vacancy-ordered double perovskite cesium hexachlorotellurate(IV), biaxially strained by +1% in the (001) plane; HSE06@PBE; theoretical lowest direct bandgap: 3.660 eV
wurtzite SiGe in P63mc; HSE06; theoretical lowest direct bandgap: 1.194 eV
HfSSe in P2/m, monoclinic, uniaxial [001] strain of +0.5%; GW (G0W0@LDA); theoretical lowest direct bandgap: 1.165 eV
cesium sodium indium chloride in Fm3̄m, cubic, biaxially strained by +1.6% in the (001) plane; PBE; theoretical lowest direct bandgap: 3.151 eV; vs experiment: unstrained Cs2NaInCl6 (Fm-3m): optical gap = 4.9 eV (powder, UV-vis absorption)
Mn₂P₂S₃Se₃ in Cm, monoclinic; PBE0 (remark: doubtful: the step to a band edge, which was taken from another method's bands, may not hold here); theoretical lowest direct bandgap: 3.200 eV
In₃PAs₂ in P3m1, trigonal, uniaxial [0001] strain of -2%; HSE06 (remark: doubtful: the step to a band edge, which was taken from another method's bands, may not hold here); theoretical lowest direct bandgap: 0.222 eV; vs experiment: unstrained In3PAs2 (alloy, F-43m): band gap = 0.7 eV (0 K, transmission edge and photoluminescence)
FeSb2S4 in Pnma, at 3 GPa; PBEsol (remark: doubtful: the gap is so narrow that the bands may be crossed or inverted); theoretical lowest direct bandgap: 0.333 eV
nitratine (nitrate of soda), [0001]–[112̄0] shear strain: +2.25%; HSE06@PBE; theoretical lowest direct bandgap: 5.499 eV
ZnCdSeS in Pmm2, orthorhombic; GW (G0W0@PBE); theoretical lowest direct bandgap: 1.620 eV; vs experiment: Cd0.5Zn0.5S0.5Se0.5 (wurtzite, P63mc): band gap = 2.43 eV (film, 300 K, optical transmission)
Ba2InSbSe5 in Cmc21, +3% biaxial strain in the (001) plane, other dimensions held; HSE06@PBE; theoretical lowest direct bandgap: 1.882 eV
MgGe2PbO5 in P3m1; rSCAN (remark: doubtful: the gap is so narrow that the bands may be crossed or inverted); theoretical lowest direct bandgap: 0.163 eV
BaFBr in P4/nmm, on the lattice of SrFBr; HSE06@PBE; theoretical lowest direct bandgap: 5.470 eV